## Sc2BAlN4 [P3m1]
SevenNet-l3i5 (machine-learned potential) results
remark: without LO-TO splitting
ω_max(Γ): 1122 cm^-1

## ordered Hf0.5Zr0.5TaV2Ge2 [No. 107]
DFT (PBEsol) results
bulk modulus: 186 GPa

## PtCs2Cl2Br2 [No. 25], -1% equibiaxial strain in (001)
vdW-DF3-opt2 results
V/N: 37.1 Å³/atom

## titanium iridium rhodium antimonide Ti4IrRh3Sb4 [No. 215]
PET-OMAD-S (machine-learned potential) results
bulk modulus: 135 GPa

## ordered ZrS0.5Se0.5Te [No. 156], -0.8% uniaxial deformation along [11-20]
r²SCAN+D3(BJ) results
mean transverse normal strain: 0.232 %

## beta-bismuth tetratitanate, -2% equibiaxial strain in (001)
DFT (PBEsol) results
V/N: 11.9 Å³/atom
lab value: unstrained Bi2Ti4O11 (C2/m): volume 12.24 Å³/atom (diffraction)

## LaAgAs [P63/mmc]
optPBE-vdW results
calculated E_gap: 0.00 eV

## zinc-blende CdSe [F-43m], +2.4% biaxial strain in the (110) plane
HSEsol results
calculated min. direct gap: 1.136 eV
lab value: unstrained CdSe (zincblende, F-43m): band gap 1.7 eV (300 K)

## BiCdS2Br [No. 12]
DFT-LDA results
ΔH_f: -0.72 eV per atom

## InGaB2As4 [Amm2]
r2SCAN meta-GGA results
frequency of the lowest Γ-point optical mode (negative values denote imaginary frequencies): 50.69 cm^-1

## potassium magnesium copper selenide KMgCuSe2 [No. 13], under 6 GPa pressure
HLE16 results
average high-frequency dielectric constant: 4.231
direction-averaged n(0): 2.057

## RhNiZn2 intermetallic [No. 123]
HSE06 hybrid DFT results
remark: without LO-TO splitting
ω_max(Γ): 268 cm^-1

## Na3Li2InO4 [C2]
r2SCAN meta-GGA results
maximum zone-centre phonon frequency ω_max of the modelled cell: 556.2 cm^-1

## ordered AlP0.375As0.5Sb0.125 [No. 6]
PET-OMat-S+D3(BJ) (machine-learned potential) results
ΔH_f: -0.40 eV per atom

## Cs2H2SeS [No. 6]
BEEF-vdW results
V/N: 35.3 Å³/atom

## Al3Cu2PdZrSc2 [No. 38]
DFT (PBEsol) results
V/N: 16.7 Å³/atom

## titanium ruthenium molybdenum nitride TiRu2MoN4 [No. 156]
PET-OMat-S (machine-learned potential) results
remark: without LO-TO splitting
ω_max(Γ): 622 cm^-1

## CaRhSn3 [I4mm]
DFT (PBEsol) results
remark: without LO-TO splitting
ω_max(Γ): 234 cm^-1

## PtAl6 intermetallic [No. 12]
HSE06 hybrid DFT results
remark: without LO-TO splitting
ω_max(Γ): 365 cm^-1

## Hf6SeS5 [No. 189]
HSE06 hybrid DFT results
V/N: 17.2 Å³/atom

## La2NCl [No. 166], fixed La2CCl cell
LDA (VWN) results
density of states within about 0.2 eV of the Fermi energy: 0.338 states/eV per atom
Fermi-surface average of v_F: 3.383 10⁵ m/s

## scandium hafnium nitride Sc2HfN2 [No. 71]
HSE06 hybrid DFT results
density of states within about 0.2 eV of the Fermi energy: 0.402 states/eV per atom
isotropic shear modulus μ (Hill approximation): 112.9 GPa
VRH Young's modulus: 277.6 GPa
Poisson's ratio (Hill): 0.229
polycrystalline longitudinal sound velocity: 6.731 km s⁻¹
polycrystalline transverse sound velocity: 3.989 km s⁻¹

## AlGa5N6 [R3]
PET-OMAD-S (machine-learned potential) results
C44: 88.99 GPa
Poisson's ratio (Hill): 0.264
empirically estimated Vickers hardness: 15.61 GPa
polycrystalline longitudinal sound velocity: 7.547 km s⁻¹
polycrystalline transverse sound velocity: 4.271 km s⁻¹
Debye temperature Θ_D from the average sound velocity: 631.5 K

## GaAl3InCuSe8 [No. 160]
r2SCAN meta-GGA results
frequency of the lowest Γ-point optical mode (negative values denote imaginary frequencies): 71.02 cm^-1

## B20 ruthenium monosilicide, +0.75% equibiaxial strain in (001)
DFT (PBEsol) results
energy difference ΔE with respect to the unstrained lattice: 1.377 meV per atom
half-trace of the in-plane stress tensor (compression negative): 2.299 GPa

## Ga3Ca3Ge2SbO14 [No. 150]
HSE06+BSE results
n(589 nm) with excitonic effects: 1.901

## Cu3Au-type Pt3Cr, +0.75% equibiaxial strain in (110)
PBEsol+DMFT results
calculated E_gap: 0.00 eV

## HfIr2Zn intermetallic [No. 123]
r2SCAN meta-GGA results
bulk resistivity at room temperature: 10.4 micro-ohm cm

## barium ruthenium iridium germanide BaRuIrGe2 [No. 22]
PBEsol+U+SOC results
density of states within about 0.4 eV of the Fermi energy: 0.410 states/eV per atom

## beryllium cadmium sulfide BeCd2S3 [No. 156]
DFT (PBEsol) results
ΔH_f: -0.68 eV per atom

## RhPCl2 [No. 156]
DFT-LDA results
V/N: 18.8 Å³/atom

## strontium silver selenide SrAg2Se2 [No. 139]
MS2 results
remark: doubtful
harmonic average of the effective mass of holes over crystal directions: 0.474 m₀